CaB3O3(OH)5·4H2O (P21/c) / r2SCAN+rVV10, at 300 K with vibrations / volume per atom 8.3 A^3/atom
HgSO4 (Pmn21) / r2SCAN+rVV10 / calculated energy band gap 2.01 eV; vs expt.: band gap 4.13 eV (298 K, UV-Vis-NIR transmittance)
Ag2VI3O11 (Pbca) / r2SCANh / formation energy from the elements -0.71 eV atom⁻¹
NaP$_{2}$S$_{6}$Sm (P2$_{1}$/c) / RPBE / length of lattice vector a 12.416 angstrom / b lattice parameter 7.510 angstrom / cell parameter along the c axis 11.353 angstrom / unit-cell angle β 110.61 degrees